Computed values

We ran PBE on SnGeSi2O8 [P2/m, No. 10] ((001) plane strained biaxially by +2.4%) and found that its energy relative to the unstrained cell is 12.86 meV/atom and its mean in-plane stress, positive in tension is 9.084 GPa. When Sn4ZnSe5 [I4/mmm] is calculated with BLYP, the formation energy is -0.48 eV per atom. When a two-dimensional (2D) nanosheet of WMoO6 (+4.5% in-plane biaxial strain) is calculated with rVV10, the calculated band gap is 2.08 eV. When SiGe [P21/m, No. 11] (+2.4% biaxial strain parallel to (001), zero out-of-plane strain) is calculated with Tersoff (force field), the lowest optical phonon at the zone centre (negative if imaginary) is 124.2 cm⁻¹. We ran r2SCAN on a two-dimensional (2D) nanosheet of VSSe and found that its ionization potential is 5.96 eV. We ran PET-MAD-S 1.6 (machine-learned potential) on hexagonal Ni2In [P63/mmc] (at 6 GPa) and found that its volume is 13.1 Å³ per atom. In the lab, Ni2In (P63/mmc) at ambient pressure shows a volume of 12.97 Å³/atom (diffraction). We ran PET-OMat-S (machine-learned potential) on NbW [Cmmm, No. 65] (at p = 6 GPa) (remark: without LO-TO splitting) and found that its highest zone-center phonon frequency is 233 cm⁻¹. When Cr2WMoN4 [P3m1, No. 156] ((0001) plane strained biaxially by -3%) is calculated with PBE, the strain normal to the (0001) plane is 1.493 %. We ran PBE on MgZn5O6 [P-3m1] (-1% uniaxial strain along [11-20]) and found that its mean electron effective mass is 0.20 electron masses. We ran LAK on rock-salt indium mononitride (fixed ScN cell) and found that its calculated smallest direct gap is 2.449 eV. Measurements on unstrained InN (wurtzite, P63mc) find a band gap of 0.7 eV (298 K, approximate). When SnSi4C5 [R3m, No. 160] is calculated with GFN1-xTB (tight binding), the mean electron effective mass is 0.66 electron masses. We ran PBE on Ta3SbS10 [Pm, No. 6] (remark: doubtful: the gap is so narrow that the bands may be inverted) and found that its hole mass (harmonic mean over directions) is 0.871 m_e. When hcp aluminium [P63/mmc, No. 194] ((0001) plane strained biaxially by -1%) is calculated with PBEsol, the lowest optical phonon at the zone centre (negative if imaginary) is 133.7 cm⁻¹. When a two-dimensional (2D) nanosheet of WSeTe (+4.8% in-plane biaxial strain) is calculated with LDA, the energy relative to the unstrained cell is 56.82 meV/atom and the mean in-plane stress, positive in tension is 5.458 N/m. When lithium iron(II) phosphate [I-4, No. 82] (magnetic moments reversed on every other (110) plane) is calculated with PBE, the calculated band gap is 0.31 eV. We ran r2SCAN on HfZr2TiO8 [C222] and found that its volume is 13.5 Å³ per atom. When Zr5SiN8 [F-43m, No. 216] is calculated with PBE, the volume is 12.8 Å³ per atom. We ran LDA on Sr3MgPtO6 [R-3c] and found that its calculated smallest direct gap is 2.764 eV. When Zn4SSe3 [Cm] is calculated with LDA, the formation energy is -0.74 eV per atom. We ran r2SCAN on defect chalcopyrite CdIn2Te4 [I-4] and found that its volume is 36.4 Å³ per atom. As measured, CdIn2Te4 (I-4) has a volume of 34.10 Å³/atom (diffraction). When cubic KPbCl3 is calculated with HSE06@PBE, the calculated band gap is 2.52 eV. When Y2Co2AlAs [P4mm, No. 99] is calculated with PBEsol (remark: doubtful: it includes the strain energy of another functional's geometry), the formation energy is -0.64 eV per atom. We ran r2SCAN on rutile GeO2 [P42/mnm] (at 12 GPa) and found that its volume is 9.0 Å³ per atom. When GeO2 (P42/mnm) at ambient pressure is measured, the volume is 9.23 Å³/atom (diffraction). We ran PET-OMat-S (machine-learned potential) on In2AlAs3 [P3m1, No. 156] (fixed In2AlSb3 cell) and found that its shear modulus (Hill average) is 22.15 GPa, its Young's modulus (Hill average) is 45.03 GPa, its elastic constant C11 is 44.99 GPa, its elastic constant C12 is 1.57 GPa, its elastic constant C13 is -0.88 GPa and its elastic constant C33 is 50.15 GPa.